{"compound": "Ba-122 (Fe₂BaAs₂)", "system": "biaxial ε_∥ = -1%, (001) plane", "method": "PBE", "remark": "doubtful", "lattice parameter a [Å]": 3.923, "c-axis length [Å]": 12.75, "mass density [g/cm3]": 6.748, "mean NN distance [Å]": 2.532, "shortest Fe–X distance (X in the first shell) [Å]": 2.316, "distance from iron to the furthest atom in its first coordination sphere [Å]": 2.316, "lab value": "unstrained Fe2BaAs2 (tetragonal ThCr2Si2-type, I4/mmm): a = 3.962, c = 13.017 Å (powder, 297 K, X-ray diffraction)"}
{"compound": "RuSnAs₂", "space_group": "R3m, No. 160", "method": "PBEsol", "atomic volume [Å3/atom]": 24}
{"compound": "Cd₅S₃Se₂", "space_group": "R3m, No. 160", "method": "HSEsol", "theoretical bandgap energy [eV]": 1.6}
{"compound": "ScGaN2", "space_group": "R-3m", "method": "PBE", "atomic volume [Å3/atom]": 11}
{"compound": "V₆MnPb₂O₁₈", "space_group": "R3, No. 146", "method": "r2SCAN", "theoretical band gap on the k-point mesh, which may exceed the true gap (0 if below 0.1 eV) [eV]": 1.02}
{"compound": "zinc-blende ZnS", "method": "GW (G₀W₀@PBE)", "theoretical minimum direct energy gap [eV]": 3.128, "lab value": "band gap = 3.6 eV (β, 0 K)"}
{"compound": "α-cristobalite SiO₂", "system": "[100] axis strained uniaxially by -1.2%", "method": "PBEsol", "ε_s": 4, "lab value": "unstrained SiO2 (cristobalite, P41212): static permittivity = 3.81 (ceramic, microwave frequency)"}
{"compound": "Ba2SnTiO6", "space_group": "P4mm", "method": "PBE", "remark": "without LO-TO splitting", "highest phonon wavenumber at q = 0 (without LO–TO splitting) [cm^-1]": 692}
{"compound": "Sn₄SSeTe₂", "space_group": "P2/m, No. 10", "system": "biaxial ε_∥ = +1.5%, (001) plane", "method": "PBE", "distance from tin to the furthest atom in its first coordination sphere [Å]": 3.215, "strain perpendicular to the (001) plane [%]": -1.527}
{"compound": "B₄AsSb₃", "space_group": "Amm2, No. 38", "method": "PBEsol", "mass density [g/cm3]": 5.998, "mean NN distance [Å]": 2.166, "lattice parameter a [Å]": 3.616, "cell length b [Å]": 7.233, "c-axis length [Å]": 10.24, "average distance from the B site to its 4 nearest neighbors [Å]": 2.216}
{"compound": "Ru₃Ge", "space_group": "Pm3̄m, No. 221", "method": "PET-OMat-S (machine-learned potential)", "incompressibility [GPa]": 232}
{"compound": "AlB5N4P2", "space_group": "P3m1", "method": "r2SCAN+rVV10", "atomic volume [Å3/atom]": 12}
{"compound": "FeNi", "space_group": "P4mm, No. 99", "system": "optimized from a Cmm2 structure", "method": "optB88-vdW", "remark": "doubtful: it includes the strain energy of another functional's geometry", "energy relative to the P4mm phase [meV atom⁻¹]": -1.00}
{"compound": "HfReS2Se2", "system": "sheet, on the lattice of MoReS2Se2", "method": "PBEsol", "remark": "doubtful", "workfunction [eV]": 5.6}
{"compound": "Ni₂PtFe", "space_group": "Pmmm, No. 47", "system": "+1.6% (001) biaxial strain, out-of-plane dimension fixed", "method": "WC", "electronic DOS in a window of about ±0.2 eV centered on the Fermi energy [states/eV per atom]": 1.109, "average Fermi velocity [10⁵ m/s]": 2.592, "near-E_F spin polarization [%]": -58.24, "max. atomic spin moment m_s [μB]": 2.837}
{"compound": "BeGeAs₂", "space_group": "R3m, No. 160", "method": "LDA", "formation energy per atom [eV atom⁻¹]": -0.1}